Calculated properties

Crystal; Symmetry; System; Method; Remark; Result; experiment
10H-silicon carbide; P3m1, No. 156; at 8 GPa; Tersoff (force field); -; volume 10.0 Å³/atom; SiC (P3m1) at ambient pressure: volume 10.34 Å³/atom (diffraction)
AgInSSe; Cc; -; DFT (r2SCAN); -; volume 26.2 Å³/atom; -
monoclinic phosphorus (P); P2/m, No. 10; +1% uniaxial strain along [010], other dimensions held; HSE06+D3(BJ); -; calculated band gap 0.00 eV; unstrained P (orthorhombic black phosphorus (A17), Cmce): band gap 0.35 eV
rhombohedral RbCs4AuP2; R-3m, No. 166; -; PET-MAD-S 1.6+D3(BJ) (machine-learned potential); without LO-TO splitting; highest zone-center phonon frequency 296 cm-1; -